HSE06+D3 gives SnH₂F₂ (C2/c, no. 15) (remark: doubtful: it relaxed to a cell whose proportions differ from the given one's by over 8%) a mean atomic volume of 14.7 Å3/atom.
Measurements on Bi2S3 (Pnma) find a volume of 24.91 Å³/atom (diffraction). PET-OMAD-S (machine-learned potential) gives bismuth(III) sulfide (Bi₂S₃) (R3̄m, no. 166) a mean atomic volume of 23.5 Å3/atom.